Simulation summary

PET-MAD-S 1.6 (machine-learned potential) run on ordered Y₃CuAl₀.₅In₁.₅ (space group I4mm) finished: bulk modulus = 61 GPa
GGA-PBEsol run on AuPd2Sn (space group P4/mmm) finished: bulk modulus = 167 GPa
GGA-PBEsol run on AgCu (space group P4/nmm) finished: bulk modulus = 136 GPa
GGA-PBEsol run on Ti1 W3 (space group Fm-3m) finished: bulk modulus = 267 GPa
r²SCAN run on La2In3GaAl4 (space group Amm2) finished: bulk modulus = 65 GPa
PET-OMat-S+D3(BJ) (machine-learned potential) run on Al1 Ca1 Ga1 Te4 (space group P4/nbm) finished: bulk modulus = 31 GPa
MACE-MPA-0 (machine-learned potential) run on YCuC2 (space group Amm2) finished: bulk modulus = 136 GPa
LDA run on V1 Zn3 (space group Pm-3m) finished: bulk modulus = 150 GPa
PET-OMat-S (machine-learned potential) run on Pd9In2Sn (space group P-3m1) finished: bulk modulus = 141 GPa
PET-OMAD-S (machine-learned potential) run on ordered InP₀.₄As₀.₄Sb₀.₂ (space group Imm2) finished: bulk modulus = 54 GPa
PET-MAD-S 1.6 (machine-learned potential) run on Cs2Rb2CdP2 (space group R-3m) finished: bulk modulus = 14 GPa
GGA-PBEsol run on C1 N4 Ta4 V1 (space group P3m1) finished: bulk modulus = 344 GPa
SevenNet-0 (machine-learned potential) run on PtCu2In (space group I-4m2) finished: bulk modulus = 135 GPa
GGA-PBEsol run on AgAlSSe (space group I212121) finished: bulk modulus = 67 GPa
GGA-PBEsol run on Fe2 Ga3 Ti3 (space group P-62m) finished: bulk modulus = 152 GPa
HSE run on Hf3TiRh2 (space group P4mm) finished: bulk modulus = 160 GPa
MACE-MPA-0 (machine-learned potential) run on Au1 Pt1 Sr1 Zn1 (space group R3m) finished: bulk modulus = 62 GPa
MACE-MPA-0 (machine-learned potential) run on Zr3Ti3Ge2P (space group P-62m) finished: bulk modulus = 145 GPa
GGA-PBEsol run on AgAu5TaNbS8 (space group P-4m2) finished: bulk modulus = 40 GPa
r²SCAN run on scheelite-type BaWO4 (space group I41/a), started as I41/a finished: bulk modulus = 63 GPa [experiment: bulk modulus = 57 GPa (scheelite, powder x-ray diffraction under pressure)]
GGA-PBEsol run on ordered Mg₀.₃₇₅Cd₀.₁₂₅Zn₀.₅S (space group P3m1) finished: bulk modulus = 67 GPa
GGA-PBEsol run on H6 K2 Pd1 (space group Fm-3m) finished: bulk modulus = 17 GPa
GGA-PBEsol run on Ta3 Te1 (space group Pm-3n) finished: bulk modulus = 196 GPa
MACE-MPA-0 (machine-learned potential) run on La6 N4 O1 S1 (space group C2/m) finished: bulk modulus = 103 GPa